Simulation summary

According to MS2, O5 Ta2 (space group C2/m, No. 12) (at 3 GPa) has a volume per atom of 13.2 Å³/atom. Experimentally, O5 Ta2 (Pmmm) at ambient pressure has a volume of 12.73 Å³/atom (diffraction).
At the HSE06 hybrid DFT level, Fe1 Rh1 Si2 (space group P4/mmm, No. 123) shows a bulk modulus K of 204 GPa.
At the SevenNet-0 (machine-learned potential) level, Cd4Hg2S3TeSe2 (space group Cm) (-3.6% biaxial strain in the (001) plane, other dimensions held) shows a frequency of the lowest Γ-point optical mode (negative values denote imaginary frequencies) of 10.86 cm⁻¹.
At the HSE06 hybrid DFT level, Bi3 Sb2 Se1 (space group P-3m1, No. 164) (remark: doubtful: it includes the strain energy of another functional's geometry) shows a formation enthalpy of -0.01 eV/atom.
According to DFT (PBEsol), Cd4S2SeTe (space group R3m) has a volume per atom of 27.7 Å³/atom.
According to rVV10, Ga1 In3 S1 Se3 (space group Cm, No. 8) (at 2 GPa) has a volume per atom of 27.0 Å³/atom.
At the r2SCAN meta-GGA level, Ca3 Eu1 Sn8 (space group P-3m1, No. 164) shows a mean density of states in a window of roughly ±0.4 eV centred on E_F of 0.230 states/eV per atom, a spin polarization near the Fermi level of 42.98 %, an isotropic shear modulus μ (Hill approximation) of 21.10 GPa, a Hill-averaged Young's modulus of 53.97 GPa, a C11 of 83.01 GPa and a C12 of 34.69 GPa.
According to r2SCAN0, alpha-Zn2V2O7 has a volume per atom of 13.0 Å³/atom. Experiment gives Zn2V2O7 (C2/m) a volume of 12.71 Å³/atom (diffraction).
At the HSE06 hybrid DFT level, Cu1 Hf3 Rh2 (space group P4/mmm, No. 123) shows a theoretical energy gap of 0.00 eV.
At the SevenNet-l3i5 (machine-learned potential) level, Ba6 Bi3 Br2 I1 (space group C2/m, No. 12) shows an isotropic shear modulus μ (Hill approximation) of 7.86 GPa, a Hill-averaged Young's modulus of 21.07 GPa, a VRH Poisson's ratio of 0.340, a speed of sound (longitudinal, polycrystalline) of 2.441 km s⁻¹, a transverse sound velocity v_t of the polycrystalline aggregate of 1.202 km s⁻¹ and a Debye temperature from elastic wave velocities of 113.7 K.
According to DFT-LDA, Mo3 S4 Se1 Te1 (space group Cm, No. 8) (at 6 GPa) has a volume per atom of 17.3 Å³/atom.
According to r2SCAN+SOC, BaSrRu4Ge2AsP (space group Amm2) has a volume per atom of 20.0 Å³/atom.
At the PET-OMat-S (machine-learned potential) level, As1 Pd1 Y1 (space group P-6m2, No. 187) shows an isotropic shear modulus μ (Hill approximation) of 39.06 GPa, a Hill-averaged Young's modulus of 103.0 GPa, a C11 of 187.5 GPa, a C12 of 114.4 GPa, a C13 of 52.70 GPa and a C33 of 106.8 GPa.
At the r2SCAN meta-GGA level, Cu2Ga2TeSe3 (space group C2) shows a crystallographic density D_x of 5.656 g/cm3, a ⟨d_NN⟩ of 2.439 angstrom, a lattice parameter a of 12.65 angstrom, a b lattice parameter of 5.710 angstrom, a cell length c of 5.727 angstrom and a conventional unit cell angle β of 116.4 °.
At the HSE06 hybrid DFT level, Cu3 Ga2 O6 Y1 (space group C2/m, No. 12) shows a crystallographic density D_x of 5.778 g/cm3, a ⟨d_NN⟩ of 1.908 angstrom, a lattice parameter a of 5.456 angstrom, a b lattice parameter of 9.451 angstrom, a cell length c of 6.022 angstrom and a conventional unit cell angle β of 107.6 °.
According to SOGGA, gamma′-GaSe (space group R-3m, No. 166) has a theoretical energy gap of 0.78 eV. When GaSe (phase not stated) is measured, the band gap is 2.05 eV (298 K).
According to PET-OMAD-S (machine-learned potential), Ag4 Nb1 (space group I4/m, No. 87) (remark: without LO-TO splitting) has an ω_max(Γ) of 187 cm⁻¹.
At the r2SCAN meta-GGA level, Sc2Y3AlN6 (space group Cmmm) shows a formation enthalpy of -1.77 eV/atom.
At the PET-OMat-S (machine-learned potential) level, AuRhCuZn (space group F-43m) shows a bulk modulus K of 158 GPa.
At the HSE06 hybrid DFT level, Ca1 O6 Pb1 Ti2 (space group Amm2, No. 38) shows a theoretical minimum direct band gap of 3.615 eV.
At the HSE06 hybrid DFT level, O3 S3 Sc1 Sr2 W1 (space group Cm, No. 8) shows a formation enthalpy of -2.19 eV/atom.
According to LMBJ, Pd1 Se1 Sr2 (space group R-3m, No. 166) has a theoretical energy gap of 0.74 eV.
At the DFT (PBEsol) level, gamma-In2S3 (space group P-3m1, No. 164) (on the lattice of Y2S3) shows a theoretical energy gap of 0.00 eV. Experiment gives In2S3 (γ, P-3m1) an optical gap of 1.88 eV (300 K, As-doped, absorption).
At the DFT-LDA level, I3 P1 Zn3 (space group Pm, No. 6) (-2.4% uniaxial strain along [100]) shows a volume per atom of 27.7 Å³/atom.